DFT results

Crystal & Symmetry & Case & Functional & Remark & Result & expt. \\
\hline
lead telluride & P63/mmc, No. 194 & - & r2SCAN meta-GGA & - & computed E_g (direct) 1.384 eV & PbTe (rocksalt, Fm-3m): smallest direct gap 0.32 eV (300 K, direct) \\
Ag3AsO4 & C2/c & - & HSE06 hybrid DFT & - & computed E_g (direct) 1.772 eV & Ag3AsO4 (P-43n): optical gap 1.55 eV (from a Tauc plot for direct transitions, at an unstated temperature, by diffuse reflectance, on a powder) \\
titanium orthosilicate & Cmmm, No. 65 & - & PBE0 & - & computed E_g (direct) 3.343 eV & - \\
ordered Rb0.5K0.5CuH2 & F-43m, No. 216 & - & DFT (PBEsol) & - & computed E_g (direct) 2.214 eV & - \\
Sn4S3Te & Amm2 & on the lattice of Pb4S3Te & M06-HF & doubtful & computed E_g (direct) 3.978 eV & - \\
CH4N2Se & P-421m, No. 113 & biaxially strained by +3% in the (001) plane & r²SCAN+D4 & - & computed E_g (direct) 3.996 eV & - \\
sodium thioantimonate & I-43m, No. 217 & - & PBEsol+D3(BJ) & - & computed E_g (direct) 1.796 eV & - \\
Ge2Lu2O5 & P-3m1, No. 164 & - & r²SCAN+rVV10 & - & computed E_g (direct) 0.983 eV & - \\
C4H10N2S4 & P21/c, No. 14 & shear strain of +1.5% between the [010] and [001] directions & DD-RSH-CAM & - & computed E_g (direct) 2.842 eV & - \\
Mg5PbSSe5 & R3, No. 146 & - & evGW0@r²SCAN & - & computed E_g (direct) 3.621 eV & - \\
BeCdHgSe3 & P3m1 & +0.5% biaxial strain in the (0001) plane & ωB97X & - & computed E_g (direct) 5.604 eV & - \\
Cu2Te3Ti & P21/m, No. 11 & - & HSE12s & - & computed E_g (direct) 0.483 eV & - \\
O7PbTi3 & P21/m, No. 11 & - & HSE06 hybrid DFT & - & computed E_g (direct) 3.638 eV & - \\
zircon-type yttrium orthovanadate & - & biaxially strained by -1% in the (100) plane & HSE06 hybrid DFT & - & computed E_g (direct) 4.599 eV; E_strained − E_unstrained 3.064 meV atom⁻¹; mean in-plane normal stress in the tension-positive convention -3.522 GPa & unstrained YVO4 (I41/amd): band gap 3.8 eV \\
chlorotrifluoromethane & Cmc21, No. 36 & at 1.5 GPa & DFT-LDA & - & computed E_g (direct) 6.655 eV & - \\
ordered Cs2Zn0.5Cd0.5SbH & Pm, No. 6 & ε = +1% along [001], all other strain components zero & SCAN+rVV10 & - & computed E_g (direct) 1.385 eV & - \\
xenon & P63/mmc, No. 194 & biaxially strained by -1.2% in the (0001) plane & TASK & - & computed E_g (direct) 10.02 eV & unstrained Xe (solid, Fm-3m): band gap 9.33 eV \\
N2Sc4Se3 & C2/m, No. 12 & - & PBE0 & - & computed E_g (direct) 3.038 eV & - \\
C16H11N3 & P-1 & at 1 GPa & DFT-LDA & - & computed E_g (direct) 1.761 eV & - \\
CdPb3Se4 & Amm2, No. 38 & at 4 GPa & M08-SO & - & computed E_g (direct) 2.926 eV; median photon energy of the optical transitions 5.284 eV & - \\
CaGe4O9 & C2, No. 5 & biaxially strained by -1% in the (010) plane & HSE06 hybrid DFT & - & computed E_g (direct) 5.199 eV & - \\
Mg3BN3 & P4/mmm & - & HSE12s & - & computed E_g (direct) 1.625 eV; median photon energy of the optical transitions 9.312 eV & - \\
FPS3 & Pc, No. 7 & biaxially strained by +1.2% in the (100) plane & DFT-LDA & - & computed E_g (direct) 2.217 eV & - \\
Pb3Cd2Se5 & R-3m & +2% uniaxial strain along [11-20] & HSE06 hybrid DFT & - & computed E_g (direct) 0.950 eV; E_strained − E_unstrained 1.815 meV atom⁻¹; uniaxial stress (+ tensile, − compressive) 1.141 GPa & - \\